Computed values

* tantalum(IV) selenide (space group P63/mmc), sheet, 1L nanosheet: LDA work function 5.47 eV [lab value: TaSe2 (P63/mmc): work function 5.5 eV (film, 4 layers, in-situ ultraviolet photoemission)]
* GaAl5 (space group C2/m), (100) surface, 6.0 Å film: PBEsol work function 4.46 eV
* (100) FeMoAs2 surface (space group Pmn21), film thickness 10.0 Å: PBE work function 4.49 eV
* Ru2CoPtAl4 (space group P4/mmm), (110) surface, 10.5 Å film: r²SCAN work function 4.85 eV
* (001) MgAl surface (space group Fd-3m), film thickness 6.4 Å: PBEsol work function 4.00 eV
* (11-20) Mg2Sn2As3 surface (space group R3m), film thickness 6.1 Å: r²SCAN work function 4.38 eV
* (100) La2Sb surface (space group I4/mmm), film thickness 4.7 Å: revPBE work function 1.60 eV
* (001) B20 manganese silicide surface (space group P213), film thickness 4.5 Å: RPBE work function 4.12 eV